DFT-HSE06 predicts that GaMoTa (space group I4mm, tetragonal) has an elastic Debye temperature of 400.1 K.
PBE0+SOC predicts that Cd3S4SeZn2 (space group R3m, rhombohedral) (uniaxial strain ε = -0.5% along [11-20]) has a computed smallest direct gap of 2.251 eV, an energy relative to the unstrained cell of 0.116 meV/atom and a uniaxial stress, positive in tension of -0.306 GPa.
r2SCAN+D3(BJ) predicts that As2O2Se3Sr2 (space group C2/m, monoclinic) (remark: doubtful) has an electron effective mass of 0.32 m_e.
DFT-PBEsol predicts that scheelite-type calcium tungstate has a volume of 12.8 Å³/atom. In experiments on CaWO4 (I41/a), the volume is 13.04 Å³/atom (298 K, diffraction).
DFT-r2SCAN gives NaLiBr2 (space group P4/mmm) an energy of mixing from NaBr and LiBr in the Fm-3m structure of 25.42 meV/atom.
rVV10 predicts that PtS3TeTi (space group P3m1, trigonal) has a density of states within about 0.2 eV of the Fermi level of 0.507 states/eV per atom, a shear modulus (Hill average) of 21.92 GPa, a Young's modulus (Hill average) of 56.27 GPa, an elastic constant C11 of 112.0 GPa, an elastic constant C12 of 34.95 GPa and an elastic constant C13 of 25.07 GPa.
PET-MAD-S 1.6 (machine-learned potential) gives Cd4SSeTe2 (space group R3m) (+1% biaxial strain in the (0001) plane, other dimensions held) (remark: without LO-TO splitting) a highest zone-center phonon of 260 cm-1.
DFT-PBEsol gives full-Heusler Ni2SnZr (at the lattice parameters of NbNi2Sn) a magnetic moment of 0.00 μB/atom.
DFT-HSE06 gives GeSi4Sn3 (space group Pmm2, orthorhombic) (+0.8% (010) biaxial strain) (remark: without LO-TO splitting) a highest zone-center phonon of 439 cm-1.
rVV10 predicts that BrILa2Pt2 (space group C2/m, monoclinic) (remark: doubtful) has an electron effective mass of 1.51 m_e.
DFT-PBEsol gives Y2InAlS6 (space group R3) a bulk modulus of 75 GPa.
MACE-MPA-0 (machine-learned potential) predicts that GaO (gallium monoxide) (space group Imm2, orthorhombic) (uniaxial strain ε = +1% along [010]) has a volume of 16.0 Å³/atom.